Calculated properties

1. hexagonal HfReSi (space group P-62m): PBE volume per atom 16 Å³/atom
2. cubic Zr4Ru7Ge6 (space group Im-3m): r2SCAN volume per atom 16 Å³/atom
3. triclinic Co2U5O12 (space group P-1): r²SCAN+U volume per atom 14 Å³/atom
4. orthorhombic VOF (space group Pmn2_1): PBE+U volume per atom 11 Å³/atom
5. orthorhombic Na2MnTe2 (space group Ibam): r²SCAN+rVV10 volume per atom 29 Å³/atom
6. trigonal Ba2Fe(CN)6 (space group P-3): r²SCAN+rVV10 volume per atom 15 Å³/atom
7. orthorhombic EuDyCuS3 (space group Pnma): r2SCAN volume per atom 21 Å³/atom
8. orthorhombic Gd2OSe2 (space group Pnma): r2SCAN volume per atom 23 Å³/atom [lab value: volume 22.22 Å³/atom (153 K, diffraction)]